First-principles data

formula  symmetry  system  experimental value  theory  result
rock-salt mercury(II) oxide  -  rock-salt (B1) input geometry  HgO (Imm2): volume 16.13 Å³/atom (diffraction)  MACE-MPA-0 (machine-learned potential)  V/N 15 Å^3/atom
VS (vanadium monosulfide)  P63mc  ↑↑↓↓ spin order  -  SOGGA  DOS within ~0.4 eV of E_F 0.977 states/eV per atom; largest local magnetic moment (spin contribution) 1.896 μ_B; ΔE vs. the state converged from a ferromagnetic initial guess -1.287 meV per V atom